crystal & symmetry & case & functional & computed G₀W₀ quasiparticle gap to which the spectrum is aligned [eV] & measured \\
\hline
La2SeS2 & Pnma & gap: G0W0, wavelength: 589, thickness: 500 & G₀W₀@r²SCAN & 1.85 & - \\
spinel ZnSc2S4 & - & gap: G0W0, wavelength: 589, thickness: 500 & G₀W₀@r²SCAN & 2.05 & band gap 2.07 eV (powder, diffuse reflectance) \\